Calculated properties

compound	symmetry	functional	result	observed
trigonal Fe2Te	P-3m1, #164	LDA	elastic constant C13 27.93 GPa; elastic constant C33 64.16 GPa; elastic constant C44 19.19 GPa; largest local magnetic moment (spin contribution) 2.043 μB; magnetocrystalline anisotropy energy (MAE, easy axis positive) 0.215 meV atom⁻¹; magnetocrystalline anisotropy energy density (positive for an easy axis) 2.120 MJ/m³	-
tetragonal Co5Pd	P4/mmm, #123	PBEsol	elastic constant C13 196.9 GPa; elastic constant C33 292.8 GPa; elastic constant C44 150.3 GPa; largest local magnetic moment (spin contribution) 1.699 μB; VRH Poisson's ratio 0.306; polycrystalline longitudinal sound velocity 6.058 km s⁻¹	-
Cs2IrClBr5	I4mm	PBEsol	elastic constant C13 9.13 GPa; elastic constant C33 17.08 GPa; elastic constant C44 7.73 GPa; largest local magnetic moment (spin contribution) 0.520 μB; VRH Poisson's ratio 0.285; polycrystalline longitudinal sound velocity 1.949 km s⁻¹	-
tetragonal Cs2AuH5	I4mm, #107	PBEsol	elastic constant C13 8.97 GPa; elastic constant C33 18.46 GPa; elastic constant C44 5.25 GPa; VRH Poisson's ratio 0.311; polycrystalline longitudinal sound velocity 2.055 km s⁻¹; isotropic aggregate V_S 1.076 km s⁻¹	-
tetragonal WMoAl2	P4mm, #99	PBEsol	elastic constant C13 135.2 GPa; elastic constant C33 281.8 GPa; elastic constant C44 138.2 GPa; VRH Poisson's ratio 0.252; polycrystalline longitudinal sound velocity 6.044 km s⁻¹; isotropic aggregate V_S 3.481 km s⁻¹	-
hexagonal Ca3STe2	P63/mmc, #194	PBEsol	elastic constant C13 27.31 GPa; elastic constant C33 89.97 GPa; elastic constant C44 24.91 GPa; VRH Poisson's ratio 0.264; polycrystalline longitudinal sound velocity 4.446 km s⁻¹; isotropic aggregate V_S 2.517 km s⁻¹	-
tetragonal IrCo2Ni	P4/mmm, #123	HSE06	elastic constant C13 177.2 GPa; elastic constant C33 242.6 GPa; elastic constant C44 119.7 GPa; largest local magnetic moment (spin contribution) 2.363 μB; VRH Poisson's ratio 0.344	-
tetragonal Mn2Fe4Pt3Ni3	P4mm, #99	r2SCAN	elastic constant C13 156.6 GPa; elastic constant C33 259.3 GPa; elastic constant C44 96.43 GPa; largest local magnetic moment (spin contribution) 3.926 μB; VRH Poisson's ratio 0.316	-
tetragonal Cs2MgBr4	I4/mmm, #139	PBEsol	elastic constant C13 9.64 GPa; elastic constant C33 33.11 GPa; elastic constant C44 3.62 GPa; VRH Poisson's ratio 0.314; polycrystalline longitudinal sound velocity 2.597 km s⁻¹; isotropic aggregate V_S 1.352 km s⁻¹	-
trigonal HgZn2Te3	P3m1, #156	PBEsol	elastic constant C13 30.36 GPa; elastic constant C33 87.04 GPa; elastic constant C44 17.61 GPa; VRH Poisson's ratio 0.317; polycrystalline longitudinal sound velocity 3.340 km s⁻¹; isotropic aggregate V_S 1.728 km s⁻¹	-
CoNi5Cu4	P4/mmm	PBEsol	elastic constant C13 174.3 GPa; elastic constant C33 266.1 GPa; elastic constant C44 123.9 GPa; largest local magnetic moment (spin contribution) 1.703 μB; VRH Poisson's ratio 0.321; polycrystalline longitudinal sound velocity 5.803 km s⁻¹	-
trigonal PbAl2ZrO6	P-3m1, #164	PBEsol	elastic constant C13 141.6 GPa; elastic constant C33 319.2 GPa; elastic constant C44 80.00 GPa; VRH Poisson's ratio 0.337; polycrystalline longitudinal sound velocity 6.265 km s⁻¹; isotropic aggregate V_S 3.105 km s⁻¹	-
trigonal Fe2Co3Pd3	P3m1, #156	r2SCAN	elastic constant C13 118.6 GPa; elastic constant C33 337.3 GPa; elastic constant C44 58.67 GPa; largest local magnetic moment (spin contribution) 3.177 μB; VRH Poisson's ratio 0.352; polycrystalline longitudinal sound velocity 5.183 km s⁻¹	-
tetragonal TaRuCu2	I4/mmm, #139	PBEsol	elastic constant C13 170.2 GPa; elastic constant C33 284.5 GPa; elastic constant C44 127.0 GPa; VRH Poisson's ratio 0.348; polycrystalline longitudinal sound velocity 5.094 km s⁻¹; isotropic aggregate V_S 2.460 km s⁻¹	-
rhombohedral LaPtPdIn	R3m, #160	PBEsol	elastic constant C13 62.86 GPa; elastic constant C33 103.5 GPa; elastic constant C44 31.13 GPa; VRH Poisson's ratio 0.333; polycrystalline longitudinal sound velocity 3.580 km s⁻¹; isotropic aggregate V_S 1.792 km s⁻¹	-
tetragonal Sc2PdAg	P4/mmm, #123	PBEsol	elastic constant C13 92.65 GPa; elastic constant C33 128.4 GPa; elastic constant C44 44.01 GPa; VRH Poisson's ratio 0.362; polycrystalline longitudinal sound velocity 4.646 km s⁻¹; isotropic aggregate V_S 2.162 km s⁻¹	-
tetragonal Be2SnGeP4	I-4, #82	PBEsol	elastic constant C13 55.47 GPa; elastic constant C33 140.7 GPa; elastic constant C44 69.00 GPa; VRH Poisson's ratio 0.224; polycrystalline longitudinal sound velocity 6.521 km s⁻¹; isotropic aggregate V_S 3.890 km s⁻¹	-
rhombohedral SrMgPd2	R-3m, #166	PBEsol	elastic constant C13 23.34 GPa; elastic constant C33 68.11 GPa; elastic constant C44 19.21 GPa; VRH Poisson's ratio 0.270; polycrystalline longitudinal sound velocity 3.712 km s⁻¹; isotropic aggregate V_S 2.084 km s⁻¹	-
tetragonal BaZrN2	I-42d, #122	PBEsol	elastic constant C13 72.95 GPa; elastic constant C33 75.70 GPa; elastic constant C44 37.50 GPa; VRH Poisson's ratio 0.354	-
tetragonal Fe2NiAs	I-4, #82	PBEsol	elastic constant C13 133.7 GPa; elastic constant C33 273.6 GPa; elastic constant C44 65.42 GPa; largest local magnetic moment (spin contribution) 2.317 μB; VRH Poisson's ratio 0.343; polycrystalline longitudinal sound velocity 5.507 km s⁻¹	-
tetragonal Rb2MgCl2Br2	I4/mmm, #139	PBEsol	elastic constant C13 10.49 GPa; elastic constant C33 36.68 GPa; elastic constant C44 5.11 GPa; VRH Poisson's ratio 0.299; polycrystalline longitudinal sound velocity 3.185 km s⁻¹; isotropic aggregate V_S 1.705 km s⁻¹	-
Ni2SnSb	P-6m2	PBEsol	elastic constant C13 95.99 GPa; elastic constant C33 204.0 GPa; elastic constant C44 85.01 GPa; VRH Poisson's ratio 0.306; polycrystalline longitudinal sound velocity 4.867 km s⁻¹; isotropic aggregate V_S 2.571 km s⁻¹	-
tetragonal Ni2CuIn	I-4m2, #119	PBEsol	elastic constant C13 147.0 GPa; elastic constant C33 198.9 GPa; elastic constant C44 77.06 GPa; VRH Poisson's ratio 0.359; polycrystalline longitudinal sound velocity 4.917 km s⁻¹; isotropic aggregate V_S 2.304 km s⁻¹	-
YZrZn2	P4/mmm	PBEsol	elastic constant C13 74.69 GPa; elastic constant C33 117.4 GPa; elastic constant C44 56.72 GPa; VRH Poisson's ratio 0.315; polycrystalline longitudinal sound velocity 4.580 km s⁻¹; isotropic aggregate V_S 2.382 km s⁻¹	-
tetragonal Pd3NiCu2	P4/mmm, #123	PBEsol	elastic constant C13 189.6 GPa; elastic constant C33 194.2 GPa; elastic constant C44 123.1 GPa; largest local magnetic moment (spin contribution) 0.874 μB; VRH Poisson's ratio 0.396	-
tetragonal WIr2In	P4/mmm, #123	PBEsol	elastic constant C13 173.6 GPa; elastic constant C33 372.0 GPa; elastic constant C44 102.8 GPa; VRH Poisson's ratio 0.301; polycrystalline longitudinal sound velocity 4.752 km s⁻¹; isotropic aggregate V_S 2.535 km s⁻¹	-
tetragonal Li2Mg2BiAs	P-4m2, #115	LDA	elastic constant C13 25.58 GPa; elastic constant C33 80.81 GPa; elastic constant C44 32.69 GPa; VRH Poisson's ratio 0.215	-
tetragonal Fe7Ir	I4/mmm, #139	PBEsol	elastic constant C13 171.8 GPa; elastic constant C33 307.1 GPa; elastic constant C44 123.4 GPa; largest local magnetic moment (spin contribution) 2.446 μB; VRH Poisson's ratio 0.304; polycrystalline longitudinal sound velocity 5.693 km s⁻¹	-
Ga5Al3Se7S	P3m1	rVV10	elastic constant C13 11.90 GPa; elastic constant C33 38.78 GPa; elastic constant C44 8.35 GPa; VRH Poisson's ratio 0.267	-
NaLiZnTe2	P3m1	PBEsol	elastic constant C13 14.01 GPa; elastic constant C33 40.25 GPa; elastic constant C44 11.52 GPa; VRH Poisson's ratio 0.276; polycrystalline longitudinal sound velocity 3.212 km s⁻¹; isotropic aggregate V_S 1.786 km s⁻¹	-
tetragonal Ir3Ni	P4/mmm, #123	PBEsol	elastic constant C13 248.0 GPa; elastic constant C33 467.3 GPa; elastic constant C44 241.9 GPa; VRH Poisson's ratio 0.258; polycrystalline longitudinal sound velocity 5.499 km s⁻¹; isotropic aggregate V_S 3.138 km s⁻¹	-
CuFeSb	R3m	PBEsol	elastic constant C13 68.14 GPa; elastic constant C33 178.3 GPa; elastic constant C44 42.13 GPa; largest local magnetic moment (spin contribution) 2.582 μB; VRH Poisson's ratio 0.332; polycrystalline longitudinal sound velocity 4.414 km s⁻¹	CuFeSb (P4/nmm): ordered moment 1.5 μB (for Fe, neutron powder diffraction)